Calculated properties

When HfTiS4 [P-3m1] (+2.4% uniaxial strain along [0001]) is calculated with r2SCAN+rVV10 (remark: without LO-TO splitting), the highest phonon wavenumber at q = 0 (without LO–TO splitting) is 367 cm-1.
We ran LDA on rock-salt scandium nitride [Fm-3m] (remark: without LO-TO splitting) and found that its highest phonon wavenumber at q = 0 (without LO–TO splitting) is 317 cm-1. In the lab, ScN (Fm-3m) shows a highest zone-centre phonon of 340.7 cm⁻¹ (film, spectroscopic ellipsometry).
When a nanosheet of CoNbTe2 is calculated with MACE-MPA-0 (machine-learned potential) (remark: without LO-TO splitting), the highest phonon wavenumber at q = 0 (without LO–TO splitting) is 249 cm-1.
We ran PET-MAD-S 1.6 (machine-learned potential) on InAgCl2 [R-3m] (remark: without LO-TO splitting) and found that its highest phonon wavenumber at q = 0 (without LO–TO splitting) is 177 cm-1.